Calculated properties

HSE06@PBE run on La₃O₆Y (No. 8) finished: calculated minimum vertical band gap = 5.778 eV
HSE03 run on Cl₄N₄SnTi₃ (No. 35) finished: calculated minimum vertical band gap = 2.099 eV
HSE06@PBE run on RbCl (rubidium chloride) (No. 225), on the lattice of KCl finished: calculated minimum vertical band gap = 6.819 eV; vs expt.: unstrained RbCl (Fm-3m): band gap 8.3 eV
HSE06@PBE run on TaNb3N4 (Pmm2), +3% uniaxial strain along [010], other dimensions held finished: calculated minimum vertical band gap = 1.071 eV
HSE06@PBE run on WMoO6 (P4/nmm), -0.5% biaxial strain in the (110) plane finished: calculated minimum vertical band gap = 1.438 eV
GGA-PBEsol run on O₄Sn₃Sr, isolated sheet (remark: doubtful) finished: calculated minimum vertical band gap = 1.952 eV
GGA-PBE run on FNOs₂P₂ (No. 7) finished: calculated minimum vertical band gap = 0.612 eV
DFT-LDA run on Sc2GaN3 (Immm) finished: calculated minimum vertical band gap = 1.637 eV
optB88-vdW run on GeSiO4 (Cmmm), +1% uniaxial strain along [010] finished: calculated minimum vertical band gap = 2.518 eV
GGA-PBE run on monoclinic hafnium oxide (No. 14), +0.5% biaxial strain in the (010) plane finished: calculated minimum vertical band gap = 4.196 eV; vs expt.: unstrained HfO2 (monoclinic, P21/c): smallest direct gap 5.61 eV (powder, 300 K, diffuse reflectance)
DFT-LDA run on moissanite-6H (silicon carbide), started as P63mc (form 1) finished: calculated minimum vertical band gap = 3.092 eV; vs expt.: SiC (cubic, F-43m): smallest direct gap 6.0 eV (300 K)
DFT-LDA run on ZrS3, sheet finished: calculated minimum vertical band gap = 1.036 eV
HSE06@PBE run on GaAl2As3 (I-4m2) finished: calculated minimum vertical band gap = 2.020 eV
HSE06 hybrid DFT run on ordered SnS₁.₂₅Se₀.₇₅, isolated sheet finished: calculated minimum vertical band gap = 1.772 eV
SCAN run on ordered Sn₀.₅Si₀.₅O₂ (No. 109) finished: calculated minimum vertical band gap = 2.771 eV
HSEsol run on Ag₂InO₄Sc (No. 164), +2% biaxial strain in the (0001) plane finished: calculated minimum vertical band gap = 3.050 eV